trigonal ScInAlN₃ [P3m1] was studied in PBEsol, where its lowest zone-center optical phonon frequency (negative if imaginary) equals 131.1 cm^-1, its relative permittivity ε_r (electronic contribution, averaged over directions) equals 8.191, its mean long-wavelength refractive index equals 2.862 and its refractive index difference n_e − n_o equals -0.010.
Within PBEsol, rhombohedral MgCdSe₂ [R3m] is found to have an average volume per atom of 27.2 Å³/atom.
Within WC, half-Heusler lithium zinc nitride is found to have a calculated electronic band gap of 0.68 eV. In experiments on it, the band gap is 1.91 eV (at an unstated temperature).
tetragonal HfTa₂C₃ [I4/mmm] was studied in r2SCAN, where its density of states within about 0.2 eV of the Fermi energy equals 0.270 states/eV per atom.
Within vdW-DF-cx, trigonal Hf₂TiSi₃ [P-3m1] is found to have an enthalpy of formation of -0.55 eV atom⁻¹.
In2AlSb2As [I-4m2] was studied in PET-OMAD-S (machine-learned potential), where its average volume per atom equals 30.5 Å³/atom.
Within r2SCAN, B2 MgAg is found to have an average volume per atom of 18.0 Å³/atom. Experimentally, it has a volume of 16.85 Å³/atom (diffraction).
tetragonal lithium cyanamide (Li₂CN₂) [I4/mmm] was studied in WC, where its enthalpy of formation equals -0.74 eV atom⁻¹.